crystal	symmetry	system	theory	calculated direct band gap [eV]	measured
Bi4S3Te3	Cm	+2.4% biaxial strain in the (100) plane	HSE06@PBE	0.569	unstrained Bi2Te1.5S1.5 (alloy, R-3m): band gap = 0.2 eV (ARPES at 10-80 K)